DFT results

- BaB6 (Pm-3m, no. 221): PBEsol volume 10.9 Å³/atom; vs lab value: volume 11.11 Å³/atom (diffraction)
- Mg3Al2Si3O12 (Ia-3d, no. 230): r2SCAN, at 300 K with vibrations volume 9.5 Å³/atom; vs lab value: volume 9.39 Å³/atom (diffraction)
- sulvanite Cu3NbSe4 (P-43m): r2SCAN volume 22.7 Å³/atom
- hexagonal Mn5Si3 (P63/mcm): SCAN volume 12.5 Å³/atom; vs lab value: volume 12.38 Å³/atom (diffraction)